Within DFT-PBEsol, AlB5N6 (space group P3m1, no. 156) (external pressure of 9 GPa) is found to have a dilatation ΔV/V of -2.546 %.
wolframite-type MgWO4 (space group P2/c, no. 13) (-0.5% [010] uniaxial strain) was studied in TM, where its energy difference ΔE with respect to the unstrained lattice equals 0.182 meV/atom and its applied uniaxial stress (σ > 0 for tension) equals -0.858 GPa.
Within r2SCAN+D3(BJ), CaSi2 (space group P42/mnm, no. 136) is found to have an electronic DOS in a window of about ±0.2 eV centered on the Fermi energy of 0.256 states/eV per atom.
Within PET-OMat-S (machine-learned potential), ordered Al0.75Ga0.25O (space group C2, no. 5) ((001) in-plane biaxial strain of -1%) is found to have an energy difference ΔE with respect to the unstrained lattice of 2.592 meV/atom and an average in-plane stress (tensile positive) of -3.128 GPa.
SnPtSSe3 (space group Cm, no. 8) was studied in PET-OMAD-S+D3(BJ) (machine-learned potential) (remark: doubtful: it relaxed to a cell whose proportions differ from the given one's by over 8%), where its E_f equals -0.43 eV per atom.
BaCa3O4 (space group Cmmm) was studied in DD-RSH-CAM, where its theoretical bandgap equals 5.76 eV.
Ru3Ir3Co (space group Cm, no. 8) (FM configuration) was studied in DFT-PBEsol, where its total magnetic moment per atom equals 0.23 μB per atom.
Within PET-MAD-S 1.6+D3(BJ) (machine-learned potential), γ-nitrogen (N) (external pressure of 2 GPa) is found to have a cell volume per atom of 16.5 Å^3/atom.
Within DFT-PBEsol, Cr3HfCN3 (space group P4/mmm) is found to have an electronic DOS in a window of about ±0.2 eV centered on the Fermi energy of 0.628 states/eV per atom, a spin polarization near the Fermi level of 58.65 % and a maximum local spin moment of 2.497 Bohr magnetons.
InGaAl5N7 (space group R3m) was studied in DFT-HSE06, where its theoretical bandgap equals 2.60 eV.
Sr2AuAsO6 (space group C2/m, no. 12) was studied in DFT-PBEsol, where its hole effective mass (harmonic mean over directions) equals 2.944 m0, its Hill shear modulus equals 42.43 GPa, its E_VRH equals 114.2 GPa, its VRH Poisson's ratio equals 0.346 and its polycrystalline longitudinal sound velocity equals 5.130 km s⁻¹.
Within DFT-PBEsol, Ba2SeH2 (space group I4/mmm, no. 139) (remark: without LO-TO splitting) is found to have an ω_max(Γ) of 858 cm^-1.
Within DFT (LDA), Ti3Se4 (space group P63/m, no. 176) is found to have a theoretical bandgap of 0.00 eV. Experiment gives Ti3Se4 (C2/m) a band gap of 0 eV (metallic, no gap).
Within DFT-HSE06, Ge2O3 (space group Pnma, no. 62) is found to have a theoretical min. direct gap of 4.058 eV.
Within MACE-MPA-0 (machine-learned potential), WCrIr6 (space group P4/mmm) (remark: without LO-TO splitting) is found to have an ω_max(Γ) of 199 cm^-1.
Hf3C2Sb (space group P63/mmc, no. 194) ((0001) in-plane biaxial strain of +1.5%) was studied in AM05, where its electronic DOS in a window of about ±0.4 eV centered on the Fermi energy equals 0.355 states/eV per atom.